Simulation summary

We ran r2SCAN on BaOs2O6 (P-31m) and found that its volume per atom is 15.2 Å³ per atom.
When Ba2RhPd intermetallic (R3m) is calculated with r²SCAN+rVV10, the volume per atom is 36.8 Å³ per atom.
We ran MS-PBEl on hafnium niobium vanadium nitride (Hf2Nb2VN5) (P3m1) and found that its volume per atom is 10.8 Å³ per atom.
Measurements on Mg3BN3 (P63/mmc) find a volume of 12.46 Å³/atom (diffraction). We ran HSE06 on Mg3BN3 (P63/mmc) and found that its volume per atom is 12.4 Å³ per atom.
When SrCaMn4P4 (Cmmm) is calculated with PBEsol, the volume per atom is 15.5 Å³ per atom.
When BAs (F-43m) at ambient pressure is measured, the volume is 13.63 Å³/atom (diffraction). We ran AM05 on cubic boron monoarsenide (F-43m) (under 6 GPa) and found that its volume per atom is 13.1 Å³ per atom.
As measured, unstrained LuIr (Pm-3m) has a volume of 18.46 Å³/atom (diffraction). When LuIr intermetallic (P63/mmc) (ε_[0001] = -1.2%, uniaxial) is calculated with N12, the volume per atom is 21.3 Å³ per atom.
We ran LDA on Ba2SeH2 (I4/mmm) and found that its volume per atom is 22.8 Å³ per atom.
When cobalt zinc tin oxide (CoZnSn2O6) (R3) is calculated with r2SCAN, the volume per atom is 11.4 Å³ per atom.
When silver mercury gallium sulfide (AgHg2GaS4) (I-42m) (biaxially strained by -1% in the (001) plane) is calculated with LDA, the volume per atom is 22.4 Å³ per atom.
We ran PBEsol on Ba2Zn3 intermetallic (Immm) and found that its volume per atom is 27.9 Å³ per atom.
We ran r²SCAN+D3(BJ) on aluminium monosulfide (P63/mmc) and found that its volume per atom is 21.7 Å³ per atom.
When Sc2SiTe (R-3m) (biaxially strained by +1% in the (10-10) plane) is calculated with AM05, the volume per atom is 22.5 Å³ per atom.
We ran HSE06 on Zr2ZnIn intermetallic (Pmmm) and found that its volume per atom is 20.2 Å³ per atom.
When PtAl3 intermetallic (Pm-3m) is calculated with r2SCAN, the volume per atom is 14.8 Å³ per atom.
Measurements on unstrained SiO2 (P3221) find a volume of 12.57 Å³/atom (diffraction). We ran PET-OMat-S+D3(BJ) (machine-learned potential) on α-quartz silicon(IV) oxide (ε_[0001] = +0.5%, uniaxial) and found that its volume per atom is 12.7 Å³ per atom.
We ran HSE06 on lanthanum titanium aluminum carbide (LaTi2AlC) (P4/mmm) and found that its volume per atom is 18.7 Å³ per atom.
We ran LDA on cesium sodium hafnium telluride (Cs2Na2HfTe4) (C222) and found that its volume per atom is 39.5 Å³ per atom.
When strontium cadmium oxide (SrCd2O3) (Immm) is calculated with MACE-MPA-0 (machine-learned potential), the volume per atom is 15.5 Å³ per atom.
When indium aluminum antimonide (In4AlSb5) (I-4m2) is calculated with PBEsol, the volume per atom is 33.5 Å³ per atom.
We ran r²SCAN+rVV10 on Hf3Pt2SSe9 (P3m1) and found that its volume per atom is 23.6 Å³ per atom.
When Be2HF3 (C2) is calculated with HSE06, the volume per atom is 12.2 Å³ per atom.
When unstrained Ga2Se2Te (I41md) is measured, the volume is 28.26 Å³/atom (diffraction). When Ga2Se2Te (I41md) (ε_[001] = -0.5%, uniaxial) is calculated with AM05, the volume per atom is 28.9 Å³ per atom.
In experiments on FeAsO4 (P21/c), the volume is 12.36 Å³/atom (diffraction). We ran HSE06 on iron(III) arsenate (I41md) (remark: doubtful: the run may have ended in a false, metastable or unconverged electronic or spin state) and found that its volume per atom is 8.9 Å³ per atom.